Computed values

CsRb2BiF6 (No. 146)
functional: r2SCAN+D3(BJ)-ATM
static dielectric constant: 6.4

AgGaCl3Br (No. 1)
functional: DFT-PBEsol
static dielectric constant: 5.4

zinc-blende BAs
functional: DFT-PBEsol
static dielectric constant: 10.0

Ca2CO4 (No. 62), in the Ca2SiO4 lattice
functional: DFT-r2SCAN
static dielectric constant: 15.5

Mg2V2O7 (No. 2), uniaxially strained by +0.8% along [100]
functional: DFT-r2SCAN
static dielectric constant: 11.9
measured: unstrained Mg2V2O7 (P-1): static permittivity = 10.5 (polycrystal, microwave dielectric measurement)

Zn4Se3Te (Cm)
functional: DFT-PBEsol
remark: doubtful
static dielectric constant: 10.5

Ca5Se4Te (No. 71)
functional: DFT-r2SCAN
static dielectric constant: 11.6

Mg3ZnGe2O8 (Cm)
functional: DFT-PBEsol
static dielectric constant: 19.5

InScO3 (No. 155)
functional: DFT-PBEsol
static dielectric constant: 16.7

CdInGaSe2Te2 (No. 5)
functional: DFT-PBEsol
remark: doubtful
static dielectric constant: 12.3

Sr2AlTaO6 (Fm-3m), on the lattice of Ba2AlTaO6
functional: SG4
static dielectric constant: 35.5
measured: unstrained Sr2AlTaO6 (Fm-3m): static permittivity = 12

BeCd3S2Se2 (No. 160), (10-10) plane strained biaxially by +1%
functional: DFT-r2SCAN
remark: doubtful
static dielectric constant: 9.9

TiSi3C4 (No. 115)
functional: DFT-r2SCAN
static dielectric constant: 13.5

Cs5CuSb2 (No. 166)
functional: DFT-PBEsol
remark: doubtful
static dielectric constant: 16.1

NaLi3Zr2Se6 (No. 5)
functional: DFT-r2SCAN
static dielectric constant: 28.8

K2GaScO4 (No. 10)
functional: DFT-PBEsol
static dielectric constant: 16.1

SrH4O2BrCl (Cm)
functional: DFT-PBEsol
static dielectric constant: 4.9

NaInSe2 (P-3m1)
functional: DFT-PBEsol
remark: doubtful
static dielectric constant: 16.4

Li2SnGeSe3S (No. 8), (100) plane strained biaxially by -0.8%
functional: DFT-PBEsol
static dielectric constant: 29.2

ZnAl4As4S (No. 160), (0001) plane strained biaxially by +1.6%
functional: DFT-PBEsol
remark: doubtful
static dielectric constant: 11.7

MgCdO2 (No. 160)
functional: SOGGA
remark: doubtful
static dielectric constant: 8.9

CaHAs (No. 62)
functional: DFT-r2SCAN
remark: doubtful
static dielectric constant: 13.5

Sc2S2Te (No. 71), (100) plane strained biaxially by +3%
functional: DFT-r2SCAN
static dielectric constant: 20.8

Li2RhO2F (P-3m1)
functional: DFT-r2SCAN
static dielectric constant: 16.9